Calculations on Hg2GaAlCl4 (mercury gallium aluminum chloride) (Cm, no. 8) with hybrid DFT (HSE06) yield a calculated band gap of 1.1 eV.
Calculations on Lu4AsTe3 (Cmmm, no. 65) (on the lattice of Sc4AsTe3) with DFT (PBEsol) yield a calculated band gap of 0.0 eV.
Calculations on Li2MgSiS4 (I-4) with DFT (PBEsol) yield a volume of 20 Å³ per atom.
With PET-OMat-S (machine-learned potential), we obtain for intermetallic Pt3Au2Ga2 (R-3m, no. 166) (remark: without LO-TO splitting) a top optical phonon of 206 cm⁻¹.
With r2SCAN+D3(BJ), we obtain for VTi2SSe5 (P3m1, no. 156) (+3% shear strain between [11-20] and [1-100]) a net moment of 0.1 μB per atom.
Calculations on Mg2ZrTaN4 (Imma) (Imma order with 46% unlike pairs) with DFT (PBEsol) yield a density of states within about 0.4 eV of the Fermi level of 0.210 states/eV per atom and an energy relative to the P2/m order of -5.079 meV/atom.
With GW (G0W0@r2SCAN), we obtain for InSiO3 (P-31m, no. 162) a calculated smallest direct gap of 4.316 eV.
With DFT (PBEsol), we obtain for AgF2H (R-3m, no. 166) (at 4 GPa) (remark: without LO-TO splitting) a top optical phonon of 1766 cm⁻¹.
Calculations on ReTiSe4 (Cmmm) with rMS-RPBEl yield a volume of 22 Å³ per atom.
Calculations on RhTeCl (C2/m, no. 12) (+1.2% shear strain between [001] and [010]) with SevenNet-l3i5+D3(BJ) (machine-learned potential) yield an energy relative to the unstrained cell of 0.301 meV/atom and a shear stress of 0.357 GPa.
Calculations on LiNaAl2Se4 (lithium sodium aluminum selenide) (Pmm2, no. 25) with DFT (r2SCAN) yield a volume of 25 Å³ per atom.
Calculations on Mg2SiO4 (I4/mmm) with TM yield an energy of formation of -2.6 eV per atom. Experimentally, Mg2SiO4 (forsterite, Pnma) has a formation enthalpy of -2178.5 kJ/mol (298 K).
Calculations on intermetallic Y4AuHg (P4/mmm, no. 123) with hybrid DFT (HSE06) yield a density of states within about 0.2 eV of the Fermi level of 1.071 states/eV per atom.
Calculations on Ga2AlAs3 (Cmc21) (-1.5% uniaxial strain along [100]) with MACE-MPA-0+D3(BJ) (machine-learned potential) yield an energy relative to the unstrained cell of 1.517 meV/atom and a uniaxial stress, positive in tension of -1.413 GPa.
With DFT (r2SCAN), we obtain for Ti4PbSiC2 (P-6m2) a density of 6.590 g/cm³, a mean distance to the nearest neighbour of 2.310 Å, a lattice constant a of 3.139 Å, a lattice constant c of 13.31 Å and a mean distance from the Pb site to its 12 nearest neighbours of 3.078 Å.
Calculations on YNi4B (P6/mmm) with SCAN yield a density of states within about 0.4 eV of the Fermi level of 0.573 states/eV per atom.
With optB88-vdW, we obtain for intermetallic Ag5Pd3Al (Imm2, no. 44) (+2.4% biaxial strain in the (010) plane) a density of states within about 0.2 eV of the Fermi level of 0.295 states/eV per atom.
Calculations on pyrochlore bismuth iridate (+1.5% biaxial strain in the (111) plane, other dimensions held) with r2SCAN-L yield a calculated band gap of 0.0 eV. As measured, unstrained Bi2Ir2O7 (Fd-3m) has a band gap of 0 eV (a metal, no gap).
Calculations on Co2PdSi2 (cobalt palladium silicide) (P4/mbm, no. 127) (-2.4% biaxial strain in the (100) plane) with DFT (r2SCAN) yield a density of states within about 0.2 eV of the Fermi level of 0.489 states/eV per atom, an energy relative to the unstrained cell of 17.78 meV/atom and a mean in-plane stress, positive in tension of -10.70 GPa.
With r2SCANh, we obtain for PbCdS2 (I-42d) (on the lattice of PbZnS2) a calculated smallest direct gap of 2.365 eV.
Calculations on C14H10 (P21, no. 4) (at 2 GPa) with PBEsol+D3(BJ) yield a calculated smallest direct gap of 2.688 eV.
With rVV10, we obtain for C10H10O2S2 (C2/c) (-0.75% biaxial strain in the (010) plane) a volume of 10 Å³ per atom. Experiment gives unstrained C10H10O2S2 (C2/c) a volume of 10.54 Å³/atom (153 K, diffraction).
Calculations on cesium hexafluoroosmate(V) (R-3m, no. 166) (+0.5% uniaxial strain along [1-100]) with rVV10 yield a net moment of 0.4 μB per atom.
With revTPSS, we obtain for Ge2TeS3 (C2, no. 5) a volume of 25 Å³ per atom.
Calculations on PbCuOS (P4/nmm, no. 129) with DFT (r2SCAN) (remark: doubtful: it includes the strain energy of another functional's geometry) yield an energy of formation of -0.5 eV per atom.
Calculations on intermetallic Nb5VCoAu (Pmm2, no. 25) with OFR2 yield a calculated band gap of 0.0 eV.
Calculations on intermetallic AgIn8 (I4/mmm, no. 139) (at 4 GPa) with PET-OMAD-S (machine-learned potential) yield a volume of 23 Å³ per atom.
With vdW-DF2, we obtain for α-krypton difluoride (I4/mmm, no. 139) (remark: doubtful) a hole mass (harmonic mean over directions) of 3.496 m_e.
Calculations on intermetallic VAu4 (I4/m, no. 87) (spins up-up-down) with DFT (PBEsol) yield a calculated band gap of 0.0 eV.
Calculations on Tl2MnF6 (P-3m1) with DFT (LDA) yield a volume of 14 Å³ per atom.
With hybrid DFT (HSE06), we obtain for Mg2SiGeO6 (C2/m) an energy of formation of -2.4 eV per atom.
Calculations on MgNiSn2O6 (magnesium nickel tin oxide) (R3, no. 146) with hybrid DFT (HSE06) yield a calculated band gap of 3.6 eV.